{"formula": "AsP2N5", "sg": "Cm", "xc": "SevenNet-0 (machine-learned potential)", "bulk modulus [GPa]": 101}
{"formula": "Sn2AsP", "sg": "P4/mmm", "xc": "PET-OMAD-S (machine-learned potential)", "bulk modulus [GPa]": 74}
{"formula": "TiNb5C3N3", "sg": "Cm", "xc": "DFT (PBE)", "bulk modulus [GPa]": 285}
{"formula": "Sc2PdPtSb2", "sg": "P-4m2", "xc": "DFT (PBEsol)", "bulk modulus [GPa]": 118}
{"formula": "FeGa2F9", "sg": "P-3m1", "xc": "PET-OMat-S (machine-learned potential)", "bulk modulus [GPa]": 104}
{"formula": "Sc3In3Ga2BAl3N12", "sg": "P3", "xc": "DFT (PBEsol)", "bulk modulus [GPa]": 168}
{"formula": "In2GaSc2AlN6", "sg": "Cm", "xc": "PET-OMAD-S (machine-learned potential)", "bulk modulus [GPa]": 152}
{"formula": "TiGe2O6", "sg": "C2", "xc": "rigid-ion Morse (force field)", "bulk modulus [GPa]": 5}
{"formula": "Sn2Ge3Se2Te3", "sg": "Cm", "xc": "SevenNet-0 (machine-learned potential)", "bulk modulus [GPa]": 23}
{"formula": "MgGeO3 (magnesium metagermanate)", "sg": "C2/m", "xc": "rigid-ion Morse (force field)", "bulk modulus [GPa]": 124, "experiment": "MgGeO3 (ilmenite, R-3): bulk modulus = 187 GPa"}
{"formula": "SnSi5C6", "sg": "Pm", "xc": "PET-MAD-S 1.6 (machine-learned potential)", "bulk modulus [GPa]": 197}
{"formula": "HfZrGa", "sg": "Ima2", "xc": "PET-OMAD-S (machine-learned potential)", "bulk modulus [GPa]": 106}
{"formula": "Zn5S4Se", "sg": "R3m", "xc": "PET-MAD-S 1.6 (machine-learned potential)", "bulk modulus [GPa]": 72}
{"formula": "Si7C3Ge4", "sg": "Imm2", "xc": "PET-OMAD-S (machine-learned potential)", "bulk modulus [GPa]": 118}
{"formula": "FePtPd2Ni2", "sg": "C2", "xc": "MACE-MPA-0 (machine-learned potential)", "bulk modulus [GPa]": 190}
{"formula": "Be4CuZn", "sg": "F-43m", "xc": "DFT (PBEsol)", "bulk modulus [GPa]": 133}
{"formula": "Zn2Cd3SSe2Te2", "sg": "Cm", "xc": "Stillinger-Weber (force field)", "bulk modulus [GPa]": 58}
{"formula": "CaGa2C2", "sg": "P2/m", "xc": "PET-OMat-S (machine-learned potential)", "bulk modulus [GPa]": 93}
{"formula": "Ta2WSi6", "sg": "C222", "xc": "DFT (PBE)", "bulk modulus [GPa]": 195}
{"formula": "CuNiZn2Al8", "sg": "P422", "xc": "PET-OMat-S (machine-learned potential)", "bulk modulus [GPa]": 89}
{"formula": "Li2AgSb", "sg": "Cmcm", "xc": "PET-OMat-S (machine-learned potential)", "bulk modulus [GPa]": 30}
{"formula": "Mg2CdZnO4", "sg": "P3m1", "xc": "MACE-MPA-0+D3(BJ) (machine-learned potential)", "bulk modulus [GPa]": 114}
{"formula": "Co4Pd3", "sg": "C2/m", "xc": "EAM (force field)", "bulk modulus [GPa]": 186}
{"formula": "Ti3NbC4", "sg": "Pm-3m", "xc": "MACE-MPA-0 (machine-learned potential)", "bulk modulus [GPa]": 284}
{"formula": "rock-salt SnTe", "sg": "Fm-3m", "xc": "DFT (PBEsol)", "bulk modulus [GPa]": 48, "experiment": "bulk modulus = 42 GPa (NaCl type, mean cation polyhedral modulus, equals crystal's by symmetry)"}
{"formula": "TiGe3As4O2", "sg": "P1", "xc": "MACE-MPA-0 (machine-learned potential)", "bulk modulus [GPa]": 23}
{"formula": "Cd2Zn2Te3Se", "sg": "R3m", "xc": "PET-OMAD-S (machine-learned potential)", "bulk modulus [GPa]": 46}
{"formula": "MoSeTe", "sg": "R3m", "xc": "MACE-MPA-0+D3(BJ) (machine-learned potential)", "bulk modulus [GPa]": 53}
{"formula": "Lu2Si4TaNbO16", "sg": "P-4m2", "xc": "DFT (PBEsol)", "bulk modulus [GPa]": 223}
{"formula": "Ag2CuIn", "sg": "P3m1", "xc": "PET-OMAD-S (machine-learned potential)", "bulk modulus [GPa]": 99}
{"formula": "Hf2GeN2O3", "sg": "Cmc21", "xc": "MACE-MPA-0+D3(BJ) (machine-learned potential)", "bulk modulus [GPa]": 137}
{"formula": "Cd6SeTe5", "sg": "Cm", "xc": "MACE-MPA-0+D3(BJ) (machine-learned potential)", "bulk modulus [GPa]": 39}